HSE06 hybrid DFT gives Hf$_{2}$Al$_{3}$ [Fdd2] a theoretical band gap of 0.0 eV.

HSE06 hybrid DFT gives HfZrCN [P$\bar{6}$m2] (2/2 superlattice) a theoretical band gap of 0.0 eV.

DFT (PBEsol) gives CaLaTeSe [P4/mmm] (1/1 superlattice) a theoretical band gap of 0.0 eV.

HSE06 hybrid DFT predicts that SrLiSbTe3 [P21/m] has a theoretical band gap of 1.3 eV.

r2SCAN-L gives Y$_{2}$RuZnC [P4/mmm] a theoretical band gap of 0.0 eV.

MGGAC predicts that InAlNSb [P$\bar{4}$m2] has a theoretical band gap of 0.0 eV.

HISS predicts that TiTa [Pmmn] has a theoretical band gap of 0.0 eV.

HSE06 hybrid DFT predicts that HfCu [P4/nmm] has a theoretical band gap of 0.0 eV.

BLYP gives LaCuAuGaGe [P$\bar{4}$m2] (2/2 superlattice) a theoretical band gap of 0.0 eV.

Measurements on CaZnOS (P63mc) find a band gap of 3.7 eV (experimental value quoted from Sambrook et al. 2007). TASK gives CaZnOS [P6$_{3}$mc] a theoretical band gap of 4.6 eV.

DFT (PBEsol) gives SnPbBi$_{2}$O$_{4}$Cl$_{2}$ [Amm2] a theoretical band gap of 1.3 eV.

PBE0-1/3 gives ordered LiTa$_{0.5}$Nb$_{0.5}$O$_{2}$ [P$\bar{3}$m1] (2/2 superlattice) (remark: doubtful: the cell may not be fully relaxed) a theoretical band gap of 3.4 eV.

HSE06 hybrid DFT predicts that a two-dimensional crystal of Mn$_{2}$Ga$_{2}$Se$_{5}$ (bilayer, parallel stacking, Se over Ga) (remark: doubtful) has a theoretical band gap of 0.5 eV.

HISS gives Li$_{2}$MnBr$_{4}$ [Cmmm] a theoretical band gap of 5.2 eV.

LAK gives Hg$_{4}$SrBiAs [R3m] (1/1 superlattice) a theoretical band gap of 0.0 eV.

DFT-LDA predicts that Fe$_{3}$Co$_{2}$Ir$_{2}$Cu [P4mm] (1/1 superlattice) has a theoretical band gap of 0.0 eV.